Computed values

- wolframite-type InNbO4: GGA-PBEsol (remark: without LO-TO splitting) top zone-centre optical mode 791 cm^-1; vs lab value: highest zone-centre phonon = 817 cm⁻¹ (powder, Raman spectroscopy)
- cubic Cs3Sb [Fm-3m], +2.4% biaxial strain in the (110) plane: GGA-PBE (remark: without LO-TO splitting) top zone-centre optical mode 66 cm^-1
- ω-Ta: EAM (force field) (remark: without LO-TO splitting) top zone-centre optical mode 144 cm^-1
- C [#227]: r²SCAN (remark: without LO-TO splitting) top zone-centre optical mode 1322 cm^-1; vs lab value: highest zone-centre phonon = 1332 cm⁻¹ (diamond, single crystal, Raman)
- GeTiSe4 [Cmmm]: SevenNet-0 (machine-learned potential) (remark: without LO-TO splitting) top zone-centre optical mode 261 cm^-1
- LiNa2H6 [#189]: PET-OMat-S (machine-learned potential) (remark: without LO-TO splitting) top zone-centre optical mode 1944 cm^-1
- BaSrZrTiO6 [#25]: LDA (remark: without LO-TO splitting) top zone-centre optical mode 806 cm^-1
- In2SeS, sheet: WC (remark: without LO-TO splitting) top zone-centre optical mode 290 cm^-1
- ZrTiSi2 [#26]: PET-OMat-S (machine-learned potential) (remark: without LO-TO splitting) top zone-centre optical mode 416 cm^-1
- tausonite (SrTiO3), uniaxially strained by +1.5% along [111]: rigid-ion Morse (force field) (remark: without LO-TO splitting) top zone-centre optical mode 694 cm^-1; vs lab value: unstrained SrTiO3 (cubic perovskite, Pm-3m): highest zone-centre phonon = 544 cm⁻¹ (single crystal, 300 K, infrared ellipsometry)
- romarchite (SnO), +1.5% equibiaxial strain in (001), other strain components zero: LDA (remark: without LO-TO splitting) top zone-centre optical mode 446 cm^-1
- Si5C4Sn [#160]: GFN1-xTB (tight binding) (remark: without LO-TO splitting) top zone-centre optical mode 804 cm^-1
- Ca2WMoO8 [#5]: PET-MAD-S 1.6+D3(BJ) (machine-learned potential) (remark: without LO-TO splitting) top zone-centre optical mode 885 cm^-1
- chloromagnesite (MgCl2): MACE-MPA-0+D3(BJ) (machine-learned potential) (remark: without LO-TO splitting) top zone-centre optical mode 325 cm^-1
- PbCd4SeTe4 [#160]: MACE-MPA-0 (machine-learned potential) (remark: without LO-TO splitting) top zone-centre optical mode 157 cm^-1
- NaCuS [P4/nmm], +1% biaxial strain in the (001) plane: PET-MAD-S 1.6 (machine-learned potential) (remark: without LO-TO splitting) top zone-centre optical mode 261 cm^-1
- wurtzite GaSb [#186]: PET-OMat-S (machine-learned potential) (remark: without LO-TO splitting) top zone-centre optical mode 210 cm^-1; vs lab value: GaSb (F-43m): highest zone-centre phonon = 226 cm⁻¹ (by Raman scattering, on a bulk sample)
- Ba3Ru2SnO9 [Cmmm]: SevenNet-l3i5 (machine-learned potential) (remark: without LO-TO splitting) top zone-centre optical mode 637 cm^-1
- SrCaO2 [#166]: LDA (remark: without LO-TO splitting) top zone-centre optical mode 462 cm^-1
- diamond-cubic Ge [Fd-3m]: GGA-PBE (remark: without LO-TO splitting) top zone-centre optical mode 274 cm^-1; vs lab value: highest zone-centre phonon = 301 cm⁻¹ (Raman spectroscopy)
- HfSi5N8 [#6]: MACE-MPA-0 (machine-learned potential) (remark: without LO-TO splitting) top zone-centre optical mode 985 cm^-1
- PbCdSn2S4 [#12]: LDA (remark: without LO-TO splitting) top zone-centre optical mode 241 cm^-1
- WSSe, sheet, in-plane strain: -2%, biaxial: GFN1-xTB (tight binding) (remark: without LO-TO splitting) top zone-centre optical mode 432 cm^-1
- RuCuAl2 [P4/mmm]: r²SCAN (remark: without LO-TO splitting) top zone-centre optical mode 421 cm^-1